First-principles data

- spinel zinc ferrite: r2SCAN+U atomic volume 10.8 Å³/atom; vs experiment: volume 10.74 Å³/atom (diffraction)
- tetragonal BeGeLi2S4 (I-42m, #121): r2SCAN meta-GGA atomic volume 18.1 Å³/atom
- BaAgAs (P63/mmc): r2SCAN meta-GGA atomic volume 27.8 Å³/atom; vs experiment: volume 27.32 Å³/atom (diffraction)
- Zr2CuSb3 (P-4m2): r2SCAN meta-GGA atomic volume 22.2 Å³/atom; vs experiment: volume 22.51 Å³/atom (diffraction)
- Ruddlesden-Popper Al2La2O7Sr (I4/mmm, #139): r2SCAN+rVV10 atomic volume 12.0 Å³/atom
- monoclinic lanthanum magnesium titanate (P2_1/c, #14): r2SCAN meta-GGA atomic volume 12.2 Å³/atom; vs experiment: volume 12.10 Å³/atom (diffraction)
- orthorhombic BGd (Cmcm, #63): r2SCAN meta-GGA atomic volume 19.1 Å³/atom
- tetragonal OSr2Te (P4/nmm, #129): r2SCAN meta-GGA atomic volume 31.2 Å³/atom
- CaMoO3 (Pnma): r2SCAN+U atomic volume 12.0 Å³/atom; vs experiment: volume 11.84 Å³/atom (diffraction)
- monoclinic Ca2Ge2Ir (C2/m, #12): r2SCAN meta-GGA atomic volume 21.4 Å³/atom
- tetragonal As2Mn2Sr (I4/mmm, #139): r2SCAN meta-GGA atomic volume 21.8 Å³/atom
- cubic ordered Cd0.875Zn0.125Te (F-43m, #216): r2SCAN+rVV10 atomic volume 33.7 Å³/atom
- hexagonal KMo3Te3 (P6_3/m, #176): r2SCAN meta-GGA atomic volume 27.4 Å³/atom
- orthorhombic Au3PSe4 (Pmn2_1, #31): r2SCAN meta-GGA atomic volume 24.7 Å³/atom
- alpha-vanadium pentoxide: r2SCAN+U atomic volume 12.8 Å³/atom; vs experiment: volume 12.65 Å³/atom (diffraction)
- monoclinic CrFe5O24P6 (C2/m, #12): r2SCAN+U atomic volume 10.7 Å³/atom
- rhombohedral ordered Ba0.5Sr0.5O (R-3m, #166): r2SCAN meta-GGA atomic volume 19.4 Å³/atom
- monoclinic BeN2Sr2 (C2/m, #12): r2SCAN meta-GGA atomic volume 17.8 Å³/atom
- hexagonal AuCaSb (P6_3mc, #186): r2SCAN meta-GGA atomic volume 25.1 Å³/atom; vs experiment: AuCaSb (P63/mmc): volume 23.85 Å³/atom (diffraction)
- MoZnAl2 (I4/mmm): r2SCAN meta-GGA atomic volume 14.6 Å³/atom
- tetragonal ordered ZnSe0.8S0.2 (I-4, #82): HSE06 hybrid DFT atomic volume 22.5 Å³/atom
- rhombohedral CeN2Th (R-3m, #166): r2SCAN meta-GGA atomic volume 17.1 Å³/atom
- monoclinic strontium dialuminate (C2/c, #15): r2SCAN meta-GGA atomic volume 13.1 Å³/atom; vs experiment: volume 13.03 Å³/atom (diffraction)
- NdNi2Cd20 (Fd-3m): r2SCAN meta-GGA atomic volume 20.5 Å³/atom
- tetragonal chromium niobate (I4_1md, #109): r2SCAN meta-GGA atomic volume 10.9 Å³/atom
- orthorhombic OsPr (Pnma, #62): r2SCAN meta-GGA atomic volume 25.9 Å³/atom
- cubic yttrium indium oxide (Pm-3m, #221): HSE06 hybrid DFT atomic volume 13.5 Å³/atom; vs experiment: YInO3 (P63cm): volume 13.86 Å³/atom (diffraction)
- monoclinic Ba2IP7 (P2_1/m, #11): r2SCAN meta-GGA atomic volume 27.3 Å³/atom
- tetragonal Co3FeNi3 (I4mm, #107): r2SCAN meta-GGA atomic volume 10.8 Å³/atom
- cubic perovskite F3RbV: r2SCAN+U atomic volume 14.7 Å³/atom; vs experiment: volume 14.63 Å³/atom (diffraction)
- Hf2CoCuGe2 (Pmc21), no spin: r2SCAN meta-GGA atomic volume 15.3 Å³/atom
- tetragonal O6SnTi2 (P4_2/mnm, #136): r2SCAN+U+rVV10 atomic volume 10.9 Å³/atom